Ca1 Cd1 Mg2 O4 (Cmmm, #65) by r²SCAN+D3(BJ)-ATM => ω_max(Γ) of the simulation cell 592.0 1/cm, alloy formation enthalpy from the Cmmm parent compounds Mg₃CdO₄ and Ca₃CdO₄ 111.0 meV atom⁻¹
Cd1 Ti5 (P6̄m2, #187), external pressure of 10 GPa by PBEsol => volume 16.0 Å³ per atom
Co1 Fe1 Sn4 (I422, #97) by HSE06 (remark: doubtful) => ω_max(Γ) of the simulation cell 185.9 1/cm, alloy formation enthalpy from the I4/mcm parent compounds FeSn₂ and CoSn₂ -81.71 meV atom⁻¹
Ag1 Cu7 P4 (P4̄3m, #215) by PET-MAD-S 1.6 (machine-learned potential) => polycrystalline transverse sound velocity 2.266 km s⁻¹, Debye characteristic temperature from elastic data 314.6 K
Al1 S1 Se1 Sn1 (Ima2, #46) by MACE-MPA-0 (machine-learned potential) => polycrystalline transverse sound velocity 2.166 km s⁻¹, Debye characteristic temperature from elastic data 244.6 K
CaYPt2 (P4/mmm), +1.5% uniaxial strain along [001], other dimensions held by LDA => density of states within about 0.2 eV of the Fermi energy 0.417 states/eV per atom, strain-induced change in total energy 1.793 meV atom⁻¹, axial stress under uniaxial loading (tensile positive) 1.893 GPa
defect chalcopyrite manganese gallium selenide by v2-sregTM => calculated Eg 1.38 eV; vs experiment: band gap 2.67 eV (defective chalcopyrite, single crystal, 0 K, temperature-dependent optical absorption)
Cd1 Hg2 Mg1 Se4 (Cm, #8) by PBEsol (remark: without LO-TO splitting) => highest optical phonon frequency at Γ 271 1/cm
Bi1 Cs1 F6 Hg1 (P3, #143) by r2SCAN => volume 15.9 Å³ per atom
Ag4 Al1 Zn2 (Cmmm, #65) by PBEsol => bulk modulus B 102 GPa
Mg1 Pt2 Sb2 Y1 (P4̄m2, #115) by HSE06 => calculated Eg 0.00 eV
Bi1 F8 Mg1 Sb1 (Cm, #8) by optB86b-vdW => calculated Eg 4.27 eV